First-principles data

Compound	Symmetry	Case	Theory	Result	expt.
B2 TlMg	-	-	r²SCAN	rigidity modulus 5 GPa; elastic modulus 14 GPa	-
MnHfF6	Fm-3m	-	r²SCAN	mass per unit volume 4.17 g/cm3; ΔE vs. competing phases -2 meV/atom; cohesive energy 5.49 eV per atom	density 4.25 g/cm³ (X-ray density, X-ray powder diffraction)
BiSn₂Al₂Na₃	No. 63	-	r²SCAN+rVV10	ΔHf -0.18 eV per atom	-
Fe₂P₂O₇ (ferrous pyrophosphate)	No. 14	-	r²SCAN+U	ΔHf -2.23 eV per atom	-
Sr2NiIrO6	C2/m	-	r²SCAN+U	largest atomic magnetic moment 1.69 Bohr magnetons; μ_0M_s 0.00 T; energy change from FM to the most stable non-FM ordering -13 meV per magnetic atom	-
BaSi₃P₂Se₄	No. 5	-	r²SCAN+rVV10	ΔHf -0.79 eV per atom	-
Zr6Co7Al16	Fm-3m	-	r²SCAN	volume 14.9 Å^3/atom	-
EuIrAl3	I4mm	-	r²SCAN	calculated VBM–CBM gap 0.00 eV	-
LaYPd6	P63/mmc	-	r²SCAN	ΔHf -0.82 eV per atom	-
Na₃TiCl₆ (sodium hexachlorotitanate(III))	No. 14	-	PBE	volume 23.9 Å^3/atom	-
HfBeSe	No. 166	nonmagnetic calculation	r²SCAN	mass per unit volume 7.62 g/cm3; cohesive energy 4.99 eV per atom; total density of states (TDOS) at EF 0.62 per eV per atom	-
BiLuCl₆	No. 5	-	HSE06	calculated VBM–CBM gap 5.01 eV	-
Fe₂MnS₄	No. 160	-	r²SCAN	volume 18.0 Å^3/atom	-
Al₃O₄F	No. 9	-	r²SCAN+rVV10	rigidity modulus 126 GPa; elastic modulus 314 GPa	-
Hf₅Mg₂O₁₂	No. 2	-	r²SCAN	mass per unit volume 8.58 g/cm3; ΔE vs. competing phases 42 meV/atom; cohesive energy 7.23 eV per atom	-
PbSbF5	Amm2	-	PBE0	calculated VBM–CBM gap 6.45 eV	-
PtCaSb₂	No. 129	-	r²SCAN	mass per unit volume 8.06 g/cm3; ΔE vs. competing phases 149 meV/atom; cohesive energy 3.95 eV per atom; total density of states (TDOS) at EF 0.41 per eV per atom	-
Fe₂O₃ (ferric oxide)	No. 36	-	r²SCAN+U	largest atomic magnetic moment 3.63 Bohr magnetons; μ_0M_s 0.00 T; energy change from FM to the most stable non-FM ordering -333.9 meV per magnetic atom	Fe2O3 (maghemite): saturation magnetisation 0.535 T; Fe2O3 (α, R-3c): ordered moment 4.9 μB (for Fe, 4.2 K)
Fe₂NpSi₂	No. 139	-	r²SCAN	ΔHf -0.45 eV per atom	-
PdKO₃	No. 148	-	r²SCAN	mass per unit volume 4.40 g/cm3; cohesive energy 3.43 eV per atom; total density of states (TDOS) at EF 0.12 per eV per atom	-
Ag₃PS₄ (silver thiophosphate)	No. 217	-	DD-r²SCANH with spin-orbit coupling	calculated VBM–CBM gap 2.40 eV	Ag3PS4 (Pmn21): band gap 2.43 eV (powder, diffuse reflectance)
La2BiAs	R-3m	compare: mixture	RPBE against the same mixture	energy above the competing-phase mixture (RPBE) 22 meV/atom	-
NaSbO₄H₂	No. 30	-	r²SCAN+rVV10	net magnetic moment μ 0.00 μB per atom	-
K₃SbO₃	No. 160	-	r²SCAN+rVV10	net magnetic moment μ 0.00 μB per atom	-
Cu2NiCo3S8	R3m	-	r²SCAN	volume 15.1 Å^3/atom	-
NiSrBaPoO₆	No. 216	-	r²SCAN+U	mass per unit volume 7.14 g/cm3; ΔE vs. competing phases 23 meV/atom	-
RbAlMo₂O₈ (rubidium aluminum molybdate)	No. 164	-	r²SCAN	ε∞ (r2SCAN) 2.87	-
Fe₂TaSc	No. 225	-	r²SCAN+rVV10	mass per unit volume 9.96 g/cm3; ΔE vs. competing phases 122 meV/atom; cohesive energy 5.60 eV per atom; total density of states (TDOS) at EF 0.10 per eV per atom	-
CoFeY	No. 74	-	PBEsol	ΔHf -0.14 eV per atom	-
CrAlSe₃	No. 164	-	r²SCAN+rVV10	calculated VBM–CBM gap 0.51 eV	-
AgLi₂F₆	No. 136	compare: mixture	PBEsol	PBEsol equilibrium volume 11.34 Å^3/atom; E_f (PBEsol) -1.811 eV per atom; PBEsol max. site moment 0.31 Bohr magnetons	-
alpha-calcium silicon nitride	-	-	r²SCAN	net magnetic moment μ 0.00 μB per atom	-